Calculated properties

compound; symmetry; functional; remark; formation energy from the elements [eV atom⁻¹]; experiment
SrYF5; P4/mmm, #123; RPA@r2SCAN; doubtful: it includes the strain energy of another functional's geometry; -4.28; -
Fe2AgIn3; P4/mmm, #123; DFT-LDA; doubtful: it includes the strain energy of another functional's geometry; 0.21; -
uranium monoantimonide; Pm-3m, #221; HSE06 hybrid DFT; -; -0.79; USb (Fm-3m): formation enthalpy -138.5 kJ/mol (298.15 K, direct reaction calorimetry)
Ti2Mo2C3N; R-3m; WC; doubtful: it includes the strain energy of another functional's geometry; -0.83; -
BaLaPt; P4/nmm, #129; PET-MAD-S 1.6 (machine-learned potential); -; -0.83; -
B2 MgY; Pm-3m, #221; TPSS; -; -0.11; formation enthalpy -25.2 kJ/mol (powder)
Zr6C3N; C2, #5; PET-OMAD-S (machine-learned potential); -; -1.05; -
Ca3PbH2; Cmcm, #63; DFT (PBEsol); -; -0.64; -
Ca2BiSbO6; R-3, #148; MS2; doubtful: it includes the strain energy of another functional's geometry; -2.21; -
Y3PdAg2; P4/mmm; PET-OMat-S (machine-learned potential); -; -0.52; -
Y6Ir4AgAu; I4/mmm; GAM; -; -0.49; -
ScIrCoSi; F-43m, #216; RPA@PBEsol; doubtful: it includes the strain energy of another functional's geometry; -0.65; -
SrPdIn; Pnma; HSE06 hybrid DFT; -; -0.76; -
FeCo3Pd3; R3m, #160; MACE-MPA-0 (machine-learned potential); -; 0.09; -
ZrW2TiC4; C2/m, #12; SevenNet-0 (machine-learned potential); -; -0.51; -
WAu2Ni2; C2/m, #12; MACE-MPA-0 (machine-learned potential); -; 0.18; -